Calculated properties

Li2BiNbO6 (Amm2) was studied in PBE, where its volume equals 15.4 Å³ per atom.

Within PBEsol, CuAu2 intermetallic (C2/c) is found to have a length of lattice vector a of 4.912 Å, a lattice constant b of 8.295 Å, a cell length c of 4.909 Å, a crystal density of 16.30 g/cm³, a mean nearest-neighbour (NN) spacing of 2.714 Å and an angle β between the conventional lattice vectors a and c of 111.2 deg.

Within HSE06@PBE, the (100) face of ZnSnO3 (zinc tin oxide) (C2/m) (12.6 Å film) is found to have a computed Eg of 2.30 eV. Measurements on ZnSnO3 (phase not stated) find a band gap of 3.5 eV (1e+20 carriers per cm³).

Within HSE06@PBE, a freestanding sheet of ordered Sb2Se0.5Te2.5 is found to have a computed maximum bandgap in the neighbourhood of the Fermi energy of 0.932 eV and a computed energy of the lowest unoccupied state relative to the highest occupied state of 0.932 eV.

The (010) face of CoNiGe2 (cobalt nickel germanide) (Pmc21) (17.9 Å film) was studied in rev-vdW-DF2, where its workfunction equals 4.66 eV.

Within r²SCAN, the (11-20) face of Hf4CN3 (R-3m) (6.4 Å film) (remark: doubtful: it includes the strain energy of another functional's geometry) is found to have a surface energy per unit area of 3.25 J m-2.

Within PBE, the Al(Ge) defect in ordered TiSi0.5Ge0.5 (Pmmm) (under -1.2% of biaxial strain in the (100) plane (on the ordered crystal's own axes), 1 in 8) is found to have a near-Fermi-level density of states (DOS, window half-width ≈ 0.4 eV) of 0.669 states/eV per atom.

The (001) face of NbW2 intermetallic (I4/mmm) (4.8 Å film) was studied in PBE, where its surface energy per unit area equals 4.16 J m-2.

Pb substituting for Ga in Ga2Al2GeO8 (C2/m) (1 in 4) was studied in PBE (remark: doubtful), where its total magnetic moment per cell equals 0.360 μB and its maximum site-projected spin moment equals 0.098 μB.

Al substituting for Mg (next to 1 S and 3 Se) in Mg3SSeTe (P3m1) (1 in 12) was studied in PBE (remark: doubtful), where its computed maximum bandgap in the neighbourhood of the Fermi energy equals 1.091 eV.

Within SevenNet-l3i5 (machine-learned potential), millerite (NiS) (R3m) is found to have a volume of 13.8 Å³ per atom. In experiments on it, the volume is 14.02 Å³/atom (diffraction).

The neutral v(Zn) defect in ZnSiN2 (P3m1) (under -0.75% of biaxial strain in the (0001) plane (on the ordered crystal's own axes), 36-atom cell) was studied in PBEsol, where its average outward relaxation of the first-neighbor shell around the defect equals -0.015 Å and its maximum host-atom displacement Δr_max equals 0.081 Å.

The N(O) defect (next to 2 Zr) in Ba2ZrSnO6 (barium zirconium tin oxide) (P4/mmm) (1 in 24) was studied in PBE0@PBE (remark: doubtful), where its computed maximum bandgap in the neighbourhood of the Fermi energy equals 2.667 eV. Experiment gives undoped BaZr0.5Sn0.5O3 (alloy, Pm-3m) a band gap of 4.2 eV (UV-vis diffuse reflectance at room temperature).

YScInGaN4 (P2/m) was studied in LDA, where its average bond length from In to its 6 closest atoms equals 2.256 Å and its average bond length from Ga to its 6 closest atoms equals 2.260 Å.

Within PET-MAD-S 1.6 (machine-learned potential), Hg2AsI (R3m) is found to have a lowest q = 0 optical phonon frequency ν_opt (minus sign if imaginary) of 14.14 cm-1.

The (11-20) face of Sn2GeSeTe2 (P3m1) (8.5 Å film) was studied in revTPSS (remark: doubtful: it includes the strain energy of another functional's geometry), where its surface energy per unit area equals 0.25 J m-2.